DFT results

Ge<sub>2</sub>Bi<sub>2</sub>S<sub>5</sub> (P-3m1, trigonal), biaxially strained by +2.4% in the (0001) plane, cell otherwise fixed by r2SCANh → onset of strong absorption (10 per μm) 1.873 eV, reflectance at 589 nm 46.88 %, refractive index at 589 nm 5.227, extinction coefficient at 589 nm 0.763, refractive index at 193 nm 0.782, extinction coefficient at 193 nm 1.967
CoS<sub>2</sub>O<sub>7</sub> (P-1, triclinic) by PET-OMat-S (machine-learned potential) → lowest optical phonon at the zone centre (negative if imaginary) 58.80 cm⁻¹
Pb2TeSe (P4/mmm) by r2SCAN+rVV10 → calculated band gap 0.0 eV [lab value: PbSe0.5Te0.5 (alloy, Fm-3m): band gap = 0.3 eV (300 K, optical gap)]
SnZn4Se5 (I4/mmm), at 15 GPa by r²SCAN → volume 18 Å³ per atom